Simulation summary

Within r2SCAN+U, MnF$_3$ (manganese(III) fluoride) (space group C2/c) is found to have a calculated minimum direct band gap of 0.73 eV. Within r2SCAN+rVV10, Tl2ZnGeTe4 (space group I-42m) is found to have a ρ of 7.21 g cm⁻³, a formation energy with respect to competing phases of -6 meV per atom and an atomisation energy per atom of 2.88 eV/atom. Within PBEsol+DMFT at 600 K with a fixed double counting, paramagnetic, Fe$_2$Ir$_2$H (space group I4/mmm) (double counting: fixed, kelvin: 600) is found to have an energy gap from paramagnetic DMFT of 0.0 eV, a maximum persistent local magnetic moment along one axis in the paramagnetic state (DMFT) of 2.1 μ_B and a largest instantaneous local magnetic moment along one axis from DMFT of 2.52 μ_B. Within DFT (r2SCAN), Ag6O(AsO4)2 (space group I4/mmm) is found to have a maximum magnetic moment on an individual atom of 0.37 μ_B, a magnetisation μ$_{0M}$ of 0.10 T, an absolute spin polarisation at the Fermi level of 76 % and an energy by which FM order is favored over the best competing order of 22 meV per magnetic atom. Within r2SCAN+U, CaFe2O4-type LiFeTiO4 (space group Pnma) is found to have a ρ of 4.09 g cm⁻³ and a formation energy with respect to competing phases of 67 meV per atom. Within DFT (r2SCAN), Ag$_3$F$_8$ (space group P$\bar{1}$) is found to have a net magnetization of 0.00 μ_B/atom. Li$_3$ZnInGe$_2$ (space group R3m) was studied in hybrid DFT (HSE06), where its calculated band gap equals 0.00 eV. KHoW$_2$O$_8$ (potassium holmium double tungstate) (space group C2/c) was studied in hybrid DFT (HSE06) (remark: 4f levels left out), where its calculated band gap equals 5.21 eV. NbTeSe (space group Pmma) was studied in r2SCAN+D4 (remark: the magnetic order is undecided), where its net magnetization equals 0.06 μ_B/atom. Within DFT (r2SCAN), tetragonal strontium magnesium tungstate is found to have a ρ of 6.44 g cm⁻³, a formation energy with respect to competing phases of -55 meV per atom and an atomisation energy per atom of 6.05 eV/atom. Within DFT-PBEsol, Al2SmLa3 (space group Fmm2) is found to have an energy to promote an f electron to empty band states (Hubbard-I limit) of 5.2 eV. KLu$_2$F$_7$ (space group Cmmm) was studied in DFT-PBE, where its ρ equals 5.16 g cm⁻³, its formation energy with respect to competing phases equals -7 meV per atom and its atomisation energy per atom equals 5.55 eV/atom. Within r2SCAN+rVV10, Sr$_2$C$_6$(CO$_3$)F$_2$ (space group Amm2) is found to have a formation energy of -1.71 eV/atom. Within r2SCAN+rVV10, RbAuS$_3$ (space group C2/c) is found to have a calculated band gap of 2.08 eV. Mg$_6$Ni$_8$Zn$_8$Ge$_7$ (space group Fm$\bar{3}$m) was studied in DFT (r2SCAN), where its average volume per atom equals 14.6 Å³/atom. Within hybrid DFT (HSE06), YbSO$_4$ (space group Cmcm) is found to have a calculated band gap of 3.32 eV. Re$_3$Be$_2$Si$_4$ (space group C2) was studied in DFT (r2SCAN), where its ρ equals 10.54 g cm⁻³, its atomisation energy per atom equals 5.83 eV/atom and its density of states at the Fermi level equals 0.24 per eV per atom. RbPF$_6$ (rubidium hexafluorophosphate) (space group Cmc2$_1$) was studied in hybrid DFT (HSE06), where its calculated minimum direct band gap equals 9.88 eV. Cs$_3$SbS$_2$F$_4$ (space group P1) was studied in r2SCAN+rVV10, where its average volume per atom equals 26.5 Å³/atom. Within DFT (r2SCAN), BaLa2CoO5 (space group I4/mcm) is found to have a calculated minimum direct band gap of 1.54 eV. TlY$_2$Cl$_7$ (space group Cmmm) was studied in hybrid DFT (HSE06), where its average volume per atom equals 30.3 Å³/atom. UWB$_4$ (space group Cmmm) was studied in DFT (r2SCAN), where its average volume per atom equals 10.6 Å³/atom. Hg$_7$O$_6$F$_2$ (space group P$\bar{1}$) was studied in r2SCAN+D4, where its net magnetization equals 0.00 μ_B/atom. Within r2SCANh, Li$_4$TeO$_5$ (space group I4/m) is found to have an average volume per atom of 9.1 Å³/atom. In experiments on Li4TeO5 (P-1), the volume is 9.12 Å³/atom (diffraction).